Simulation summary

titanium nitride, constrained to the InN lattice; RPBE; incompressibility: 42 GPa [measured: unstrained TiN (rock-salt, Fm-3m): bulk modulus 318 GPa]
Ta<sub>3</sub>Si<sub>4</sub>C<sub>5</sub>Ge<sub>2</sub> (#8); MACE-MPA-0 (machine-learned potential); incompressibility: 132 GPa
tin scandium telluride SnSc<sub>2</sub>Te<sub>4</sub> (#119); PET-OMAD-S (machine-learned potential); incompressibility: 47 GPa
InAl2Sb2As (P3m1); PET-OMat-S (machine-learned potential); incompressibility: 49 GPa
Ge<sub>5</sub>Si<sub>7</sub> (#8); MACE-MPA-0 (machine-learned potential); incompressibility: 79 GPa
cuprite (cuprous oxide); DFT (LDA); incompressibility: 147 GPa [measured: bulk modulus 105 GPa]
L12 YAl3 (Pm-3m); PET-MAD-S 1.6 (machine-learned potential); incompressibility: 69 GPa
NiZnIn2 (P-3m1, trigonal); DFT-PBEsol; incompressibility: 77 GPa
Sn2CGe (P3m1); DFT-PBE; incompressibility: 62 GPa
vacancy-ordered double perovskite cesium hexabromostannate; DFT-PBEsol; incompressibility: 11 GPa [measured: bulk modulus 11 GPa (powder, synchrotron X-ray diffraction to 20 GPa)]
fcc titanium; LAK; incompressibility: 108 GPa [measured: Ti (P63/mmc): bulk modulus 108 GPa (polycrystal, 293 K)]
YSi<sub>2</sub>TaO<sub>8</sub> (#119); SevenNet-l3i5 (machine-learned potential); incompressibility: 206 GPa
copper magnesium hafnium selenide Cu<sub>2</sub>MgHfSe<sub>4</sub> (#164); MACE-MPA-0 (machine-learned potential); incompressibility: 51 GPa
wurtzite SiGe (P63mc); DFT-PBEsol; incompressibility: 82 GPa
ordered Hf<sub>0.25</sub>Zr<sub>0.25</sub>Ti<sub>0.5</sub>Si<sub>2</sub> (#21); PET-OMat-S (machine-learned potential); incompressibility: 129 GPa
silver; rSCAN; incompressibility: 106 GPa [measured: bulk modulus 101 GPa]